Computed values

Task: estimate the DFT (LDA) result for PbAg2C2O6 [P-3].
Answer: hole mass (harmonic mean over directions) 3.685 m_e

Q: What does DFT (r2SCAN) give for MgCd2S3 (magnesium cadmium sulfide) [P3m1]?
A: The hole mass (harmonic mean over directions) is 0.474 m_e.

Q: What does TASK give for Al5Ga3N8 (aluminum gallium nitride) [C222] (+0.75% uniaxial strain parallel to [100]) (remark: doubtful)?
A: The hole mass (harmonic mean over directions) is 0.752 m_e.

Q: What does r²SCAN+D3(BJ) give for GaOBr [Pmmn] (remark: doubtful)?
A: The hole mass (harmonic mean over directions) is 1.257 m_e.

Q: What does r²SCAN+D3(BJ) give for CI2Se4 [Pna21] (remark: doubtful: it relaxed to a cell whose proportions differ from the given one's by over 8%)?
A: The hole mass (harmonic mean over directions) is 2.171 m_e.

Task: estimate the r²SCAN+D3(BJ) result for C6H10S2 [P21/c] (biaxially strained by +1.5% in the (001) plane, cell otherwise fixed).
Answer: hole mass (harmonic mean over directions) 1.615 m_e

Task: estimate the rev-vdW-DF2 result for ZrS3 (zirconium sulfide) [Cmcm] (under 3 GPa) (remark: doubtful).
Answer: hole mass (harmonic mean over directions) 1.533 m_e
Measurements on ZrS3 (P21/m) at ambient pressure find a hole mass of 0.87 m_e (along b, nano-ARPES).

Task: estimate the rMGGAC result for ZnAl2O4 [Cmcm].
Answer: hole mass (harmonic mean over directions) 1.478 m_e

Task: estimate the DFT-PBEsol result for MgCd2Zn3Te6 (magnesium cadmium zinc telluride) [Cm] (-1.5% (010) biaxial strain).
Answer: hole mass (harmonic mean over directions) 0.217 m_e, energy relative to the unstrained cell 3.529 meV/atom and mean in-plane stress, positive in tension -1.155 GPa

Task: estimate the optPBE-vdW result for Cu2HgSiS2TeSe [P1] (-4.5% (001) biaxial strain).
Answer: hole mass (harmonic mean over directions) 0.633 m_e

Q: What does DFT-PBEsol give for GeSiO4 [P-421m] (+1.6% biaxial strain in the (001) plane, other dimensions held)?
A: The hole mass (harmonic mean over directions) is 1.331 m_e, the energy relative to the unstrained cell is 6.719 meV/atom and the mean in-plane stress, positive in tension is 7.784 GPa.

Task: estimate the DFT-PBEsol result for Cs2AgAuCl6 [I4/mmm] (+2.4% uniaxial strain along [001]).
Answer: hole mass (harmonic mean over directions) 0.334 m_e, energy relative to the unstrained cell 1.176 meV/atom and uniaxial stress, positive in tension 0.626 GPa

Task: estimate the DFT (r2SCAN) result for Rb2SnH5F [I4mm].
Answer: hole mass (harmonic mean over directions) 1.106 m_e, shear modulus (Hill average) 7.41 GPa, Young's modulus (Hill average) 19.22 GPa, elastic constant C11 28.11 GPa and elastic constant C12 10.82 GPa

Task: estimate the TASK result for ScGe2SbTe5 [P3m1].
Answer: hole mass (harmonic mean over directions) 0.085 m_e

Q: What does DFT-PBEsol give for Lu2NbVO8 (lutetium niobium vanadium oxide) [I-4m2]?
A: The hole mass (harmonic mean over directions) is 4.606 m_e.

Q: What does DFT-PBEsol give for Ca3WO6 [Fm-3m] (at 3 GPa) (remark: doubtful)?
A: The hole mass (harmonic mean over directions) is 1.451 m_e.

Task: estimate the DFT-PBEsol result for SbGaCl6 [R-3] (remark: doubtful: two programs disagree under PBEsol).
Answer: hole mass (harmonic mean over directions) 1.541 m_e

Q: What does AM05 give for Li2AgF3 [P-3m1] (at 3 GPa) (remark: doubtful)?
A: The hole mass (harmonic mean over directions) is 2.801 m_e.

Task: estimate the HLE17 result for CO2 [Pa-3] (+1.5% uniaxial strain along [110]) (remark: doubtful).
Answer: hole mass (harmonic mean over directions) 6.936 m_e

Task: estimate the DFT (LDA) result for ZnAl2HfN4 [I-42m].
Answer: hole mass (harmonic mean over directions) 2.009 m_e, shear modulus (Hill average) 73.44 GPa, Young's modulus (Hill average) 195.2 GPa, elastic constant C11 236.4 GPa and elastic constant C12 160.7 GPa

Task: estimate the DFT (r2SCAN) result for monoclinic ZnWO4 (+2% (010) biaxial strain) (remark: doubtful).
Answer: hole mass (harmonic mean over directions) 1.619 m_e

Task: estimate the DFT-PBEsol result for InAl2Ga2Sb5 (indium aluminum gallium antimonide) [P1].
Answer: hole mass (harmonic mean over directions) 0.078 m_e and energy relative to the Imm2 order -0.474 meV/atom

Task: estimate the TASK result for GaAl3N4 [C2/m] (remark: doubtful).
Answer: hole mass (harmonic mean over directions) 0.793 m_e

Task: estimate the DFT (r2SCAN) result for Cd6SSe2Te3 [Pm].
Answer: hole mass (harmonic mean over directions) 0.235 m_e

Task: estimate the DFT (r2SCAN) result for Ga4Al2AsSb5 [C2] (-0.5% (001) biaxial strain).
Answer: hole mass (harmonic mean over directions) 0.146 m_e, energy relative to the unstrained cell 0.524 meV/atom and mean in-plane stress, positive in tension -0.559 GPa

Task: estimate the vdW-DF3-opt1 result for C27H20OS2 [P-1].
Answer: hole mass (harmonic mean over directions) 5.360 m_e

Task: estimate the hybrid DFT (HSE06) result for KGaGeO4 [I-4] (remark: doubtful).
Answer: hole mass (harmonic mean over directions) 2.924 m_e

Task: estimate the DFT (r2SCAN) result for Al4SiC4 [P63mc] (under 1.5 GPa).
Answer: hole mass (harmonic mean over directions) 1.077 m_e

Q: What does r²SCAN+rVV10 give for Cd2Mg6S5Te3 [P3m1] (-0.5% biaxial strain in the (0001) plane)?
A: The hole mass (harmonic mean over directions) is 0.375 m_e.

Q: What does TPSS give for CsSnSb [P63mc]?
A: The hole mass (harmonic mean over directions) is 0.245 m_e.

Task: estimate the hybrid DFT (HSE06) result for Ag2HfSeO6 [Fm-3m] (remark: doubtful: two programs disagree under PBEsol).
Answer: hole mass (harmonic mean over directions) 1.996 m_e

Task: estimate the r²SCAN+D3(BJ) result for Te2O2SeS [Pm] (-2% (001) biaxial strain).
Answer: hole mass (harmonic mean over directions) 0.746 m_e, median energy of the optical transitions 4.292 eV, energy relative to the unstrained cell 4.946 meV/atom and mean in-plane stress, positive in tension -2.006 GPa